{"compound": "In3GaSe3S", "space_group": "P3m1", "system": "-3% biaxial strain in the (0001) plane", "method": "PET-OMat-S+D3(BJ) (machine-learned potential)", "mean atomic volume [A^3/atom]": 26}
{"compound": "Sn5Si7", "space_group": "Cm", "method": "RPBE", "computed bandgap energy [eV]": 0.0}
{"compound": "La2ScIn9", "space_group": "P-3m1", "system": "biaxially strained by +2% in the (0001) plane", "method": "DFT-PBEsol", "out-of-plane strain ε_⊥ for the (0001) orientation [%]": -1.459}
{"compound": "fluorite-type SnO2", "system": "fixed ZrO2 cell", "method": "DFT-PBE", "remark": "doubtful: the gap is so narrow that the bands may be crossed or inverted", "computed bandgap energy [eV]": 0.1, "observed": "SnO2 (P42/mnm): band gap = 3.7 eV (n-type)"}
{"compound": "InFeNP", "space_group": "Pmm2", "system": "+3% biaxial strain in the (001) plane", "method": "DFT-PBEsol", "lattice constant a [angstrom]": 3.497, "b lattice parameter [angstrom]": 3.678, "unit-cell parameter c [angstrom]": 4.816, "ρ [g/cc]": 5.782, "mean nearest-neighbor separation [angstrom]": 2.034, "shortest Fe–neighbor distance in the first coordination shell [angstrom]": 1.875}
{"compound": "CsLiTa2O6", "space_group": "R3m", "method": "DFT-PBE", "hole conductivity effective mass (directional harmonic mean) [m_e]": 1.718}
{"compound": "Li2TiO3", "space_group": "Immm", "system": "+3.38% [001]/[100] shear strain", "method": "DFT-PBEsol", "strain energy [meV atom⁻¹]": 1.231, "τ [GPa]": 1.348}
{"compound": "Mo2Se3Te", "space_group": "P3m1", "system": "biaxially strained by -1.6% in the (0001) plane", "method": "GLLB-SC", "computed bandgap energy [eV]": 1.0, "observed": "Mo2Se3Te (alloy, P63/mmc): optical gap = 1.42 eV (1 layer, photoluminescence peak)"}